Simulation summary

CuO (P4_2/mmc), (101) surface plane, 7.5 Å thick film by PBEsol -> mean nearest-neighbour distance 1.867 Å, slab thickness d between the centres of the outermost atoms 6.108 Å, closest atom–atom distance 1.830 Å
C (Fmmm), 2D sheet, 3-layer by r²SCAN+rVV10 -> workfunction 4.31 eV; vs expt.: C (graphene monolayer, P63/mmc): work function = 4.65 eV (monolayer, ultraviolet photoemission spectroscopy)
Co2CaAs2 (I4/mmm), germanium replacing arsenic (Ge_As), 25% Ge-doped by PBE -> cell parameter a 4.017 Å, lattice parameter c 10.24 Å, doped-site bond distance d_avg, averaged over the 4 nearest neighbours 2.342 Å, relative change in volume per atom -0.470 %
ZrMoN2 (P-6m2), (11-20) surface, 7.5 Å film by LDA -> mean density of states in a window of roughly ±0.2 eV centred on E_F 0.722 states/eV per atom
CuAuO (Cmme) by B3LYP -> calculated largest spacing between adjacent energy levels near the Fermi level 1.705 eV, calculated E_gap (HOMO-LUMO) 1.705 eV
WMo2S6 (Cm) by GW (G0W0@PBE) -> calculated energy gap 1.20 eV
LaRbS2 (R-3m), neutral lanthanum vacancy defect (v_La), periodic cell with 28 atoms by PBEsol -> cell spin magnetic moment 3 μB, maximum spin magnetic moment on a single atom 0.301 μB
CrVCSi (R3m), tantalum replacing vanadium (Ta_V), 14.3% Ta-doped by PBEsol -> mean density of states in a window of roughly ±0.4 eV centred on E_F 0.800 states/eV per atom, cell spin magnetic moment 0.066 μB, maximum spin magnetic moment on a single atom 0.021 μB